crystal  space group  case  theory  remark  result  expt.
cubic perovskite RbMgF3  Pm-3m  -  HSE06@PBE  -  calculated Eg^dir 9.286 eV  -
Sr2InTaO6  C2/m, monoclinic  -  r2SCAN  -  unit-cell parameter a 9.941 angstrom; b-axis length 5.755 angstrom; lattice constant c 5.795 angstrom; D_calc 6.966 g/cm^3; mean NN distance 2.109 angstrom; lattice angle β of the conventional cell 125.4 °  -
Ag2CdSn  P3m1, trigonal  -  PBE  -  density of states within about 0.2 eV of the Fermi energy 0.350 states/eV per atom; average electron speed at the Fermi level 8.900 10⁵ m/s  -
baddeleyite-type NbNO  P21/c  +1.5% biaxial strain in the (001) plane  PBEsol  -  electron effective mass m* 1.10 m0  -
Sr2TiRuO6  P4/mbm  -  r2SCAN  -  net magnetization 0.20 μB/atom  -
PdMn2  P-3m1, trigonal  -  PBE  not the ground state  D_calc 8.116 g/cm^3; mean NN distance 2.690 angstrom; unit-cell parameter a 2.803 angstrom; lattice constant c 6.503 angstrom; average distance from the Mn site to its 12 nearest neighbors 2.750 angstrom  -
PbZnSeTe  Fmmm  -  LDA  doubtful: it includes the strain energy of another functional's geometry  ΔHf -0.02 eV atom⁻¹  -
TiFe  Pm-3m, cubic  -  PBE  without LO-TO splitting  ω_max(Γ) 243 cm⁻¹  -
ordered Ga0.5Al1.5O3  R-3, rhombohedral  R-3 ordering, 50% unlike pairs  PBEsol  -  ΔHf -2.80 eV atom⁻¹  -
Ba3Ti2SnO9  Cmmm, orthorhombic  -3% (001) biaxial strain  rigid-ion Morse (force field)  -  elastic strain energy 20.29 meV per atom; avg. in-plane stress (+ = tension) -8.652 GPa  -
rock-salt GeS  Fm-3m  -  PBE+SOC  doubtful: the gap is so narrow that the bands may be crossed or inverted  calculated Eg^dir 0.083 eV  GeS (Pnma): smallest direct gap = 1.6 eV (single crystal, room-temperature absorption)
Nb2F  Fmmm, orthorhombic  -  PBEsol  without LO-TO splitting  ω_max(Γ) 447 cm⁻¹  -
Li2AgHF2  P-3m1, trigonal  -2.25% (0001) biaxial strain  PBE  -  calculated band-gap energy 0.00 eV  -
cubic perovskite CaMoO3  Pm-3m  at 6 GPa  PW91  -  mean atomic volume 11.9 Å^3/atom  CaMoO3 (Pnma) at ambient pressure: volume = 11.84 Å³/atom (diffraction)
CdCuZnTe3  Imm2, orthorhombic  -  PBEsol  -  density of states within about 0.2 eV of the Fermi energy 0.435 states/eV per atom  -
MoGe  P213, cubic  -  MACE-MPA-0 (machine-learned potential)  -  mean atomic volume 15.7 Å^3/atom  -